1. ordered Cs0.5Li0.5Br0.75Cl0.25 (space group P4mm, no. 99): PBEsol energy of formation -1.8 eV per atom
2. ordered CdSe0.4Te0.6(010) slab (space group Cm, no. 8), 6.9 Å thick film: LDA ionization potential 5.6 eV
3. Ge2CO2 (space group I-4m2, no. 119), free-standing 2D crystal, 3L: PBE+D3(BJ) cleavage energy 0.4 J/m²
4. Ge3Sn2SiN8 (space group R-3m): PBE mean electronic relative permittivity 7.510, long-wavelength refractive index (mean over directions) 2.740
5. Al2NP(11-20) slab (space group P3m1, no. 156), 7.0 Å thick film: revPBE electron affinity 3.6 eV
6. Al3GaN3P (space group P3m1, no. 156): PET-OMAD-S (machine-learned potential) (remark: without LO-TO splitting) top optical phonon 742 cm⁻¹
7. GeC3 (space group P-4m2, no. 115): PBEsol lattice constant a 2.838 Å, lattice constant c 4.227 Å, density 5.299 g/cm³, mean distance to the nearest neighbour 1.715 Å, mean distance from C to its 4 nearest neighbours 1.736 Å
8. GaAl3PSb2As (space group Pm): PBEsol hole mass (harmonic mean over directions) 0.223 m_e, shear modulus (Hill average) 34.21 GPa, Young's modulus (Hill average) 87.20 GPa, highest zone-centre vibration of the computed cell 399.4 cm⁻¹, energy of mixing from GaAl3PAs3 and GaAl3PSb3 in the Pm structure 3.246 meV/atom, Poisson's ratio (Hill average) 0.274
9. In2ScYN4 (space group R-3m, no. 166), C on the N site (next to 3 In and 3 Sc), site fraction 1/16: PBE (remark: doubtful: the moment doesn't fit the electron count, so bands are partly filled on this k-mesh) net spin moment of the cell 0.747 μB, largest spin moment on one atom 0.158 μB
10. w-BN: HSE06@PBE calculated widest gap near the Fermi level 6.573 eV, calculated gap between filled and empty levels 6.573 eV [lab value: BN (hexagonal, P63/mmc): band gap 6.4 eV (approximate)]
11. Sc3Y2N5 (space group I4/mmm, no. 139): PET-OMat-S (machine-learned potential) energy of formation -1.8 eV per atom
12. B27 TiSi: PBEsol density of states within about 0.4 eV of the Fermi level 0.397 states/eV per atom
13. AlIn2NAs2(100) slab (space group Imm2, no. 44), 3.8 Å thick film: PBEsol ionization potential 4.9 eV
14. 9R-ZnS (space group R3m): LDA volume 19 Å³ per atom [lab value: ZnS (10-layer polytype, P63mc): volume 19.76 Å³/atom (diffraction)]
15. ordered Mg0.25Zn0.75O (space group Pm-3m, no. 221): revPBE volume 10 Å³ per atom
16. cinnabar-type CdTe, P on the Te site, site fraction 1/12: PBEsol (remark: doubtful) substitution energy 1.2 eV
17. Ga5P4As (space group I-4): HSE06@PBE calculated widest gap near the Fermi level 2.095 eV, calculated gap between filled and empty levels 2.095 eV [lab value: GaP0.8As0.2 (alloy, F-43m): band gap 2.06 eV (polycrystal, indirect, photovoltaic and luminescence)]
18. orthorhombic RuB2(100) slab, 7.1 Å thick film: optB88-vdW (remark: doubtful: it includes the strain energy of another functional's geometry) surface energy 2.8 J/m²
19. Mo3NbSe8 (space group Pmm2, no. 25), neutral Mo monovacancy (site 3 of 3), pure-element reservoirs, 24-atom supercell: PBE+D3(BJ) defect formation energy 5.2 eV
20. CoCl2 (space group P-3m1, no. 164), free-standing 2D crystal, 1L: LDA net moment 1.0 μB per atom
21. Bi4AsTe2Se2Br (space group Cm): PBE+D3(BJ) mean distance from Te to its 3 nearest neighbours 3.059 Å, mean distance from Se to its 3 nearest neighbours 2.890 Å
22. Mg7La (space group P4/mmm), under +2% of biaxial strain in the (001) plane: PBE density of states within about 0.4 eV of the Fermi level 0.532 states/eV per atom
23. alpha-Si3N4, neutral N monovacancy (site 4 of 4), supercell of 28 atoms: LDA net spin moment of the cell 1 μB, largest spin moment on one atom 0.260 μB
24. monoclinic Ga2O3: r2SCAN shortest distance between two atoms 1.834 Å
25. defect chalcopyrite CdGa2Se4 (space group I-4), Ge substituting for Ga (site 1 of 2), 1 in 10: PBEsol net spin moment of the cell 0.926 μB, largest spin moment on one atom 0.115 μB
26. PtIrGe2(100) slab (space group Pmn2_1, no. 31), 3.7 Å thick film: PBEsol+SOC work function 4.7 eV
27. RhMnP4(110) slab (space group P2/m, no. 10), 7.3 Å thick film: PBE+rVV10L (remark: doubtful) work function 5.0 eV
28. ordered Hf0.25Zr0.25Ti0.5O2 (space group I-4m2, no. 119): PBE calculated band gap 3.4 eV
29. ordered Hf0.5Zr0.5O2(001) slab (space group P2_1, no. 4), 5.2 Å thick film: SevenNet-l3i5 (machine-learned potential) surface energy 1.8 J/m²
30. ordered Hf0.5Ti0.5N(110) slab (space group P4/mmm, no. 123), 4.4 Å thick film: PBEsol surface energy 1.6 J/m²
31. ordered In0.5Ga1.5NAs (space group Pm, no. 6): PBE density of states within about 0.4 eV of the Fermi level 0.072 states/eV per atom, energy of mixing from In2NAs and Ga2NAs in the Pmn21 structure -31.47 meV/atom
32. Al2NiRu(110) slab (space group P4/mmm, no. 123), 8.4 Å thick film: PBEsol mean distance to the nearest neighbour 2.478 Å, distance between the film's outermost nuclei 6.310 Å, shortest distance between two atoms 2.413 Å